When BaSr3H4N4 (Imm2, #44) is calculated with GGA-PBEsol, the conduction-band effective mass is 0.31 m0.
We ran LDA on MgRh3B (Pm-3m) and found that its E_f is -0.4 eV per atom.
When CoGe2Al6 (P-62m, #189) is calculated with r²SCAN, the crystal density is 4.287 g cm⁻³, the average distance from each atom to its closest neighbor is 2.464 angstrom, the cell parameter a is 6.609 angstrom, the lattice constant c is 3.749 angstrom and the ⟨d⟩ from the Ge site to its 9 NNs is 2.735 angstrom.
We ran LDA on MgSnSeO6 (P312, #149) (remark: without LO-TO splitting) and found that its highest-frequency Γ mode without LO–TO splitting is 667 cm^-1.
We ran r²SCAN on SrSnN (P4/nmm) and found that its cell parameter a is 4.006 angstrom, its lattice constant c is 7.909 angstrom, its crystal density is 5.764 g cm⁻³ and its average distance from each atom to its closest neighbor is 2.201 angstrom.
We ran LDA on 4H-tin disulfide (+3% biaxial strain parallel to (0001)) and found that its V/N is 22 Å³/atom.
We ran r²SCAN on Ti3Zn2Al (P4/mmm, #123) (remark: without LO-TO splitting) and found that its highest-frequency Γ mode without LO–TO splitting is 320 cm^-1.
We ran r²SCAN on Ta2V3Ni (R-3m, #166) and found that its V/N is 14 Å³/atom.
We ran r²SCAN on Mg2CdZnO4 (P-4m2, #115) (-1% [001] uniaxial strain) and found that its static dielectric constant κ is 7.
When PbSnTeSe (P21/m) is calculated with mBEEF (remark: doubtful: it includes the strain energy of another functional's geometry), the E_f is -0.4 eV per atom.
We ran r²SCAN on orthorhombic nickel germanide (Pnma, #62) (-1% biaxial strain parallel to (001)) and found that its lowest zone-center optical phonon frequency (negative if imaginary) is 105.3 cm^-1.
We ran r²SCAN on Cu2O (Fm-3m) (remark: without LO-TO splitting) and found that its highest-frequency Γ mode without LO–TO splitting is 85 cm^-1. In the lab, Cu2O (cuprite, Pn-3m) shows a highest zone-centre phonon of 605 cm⁻¹ (single crystal, infrared reflectance with Kramers-Kronig transformation).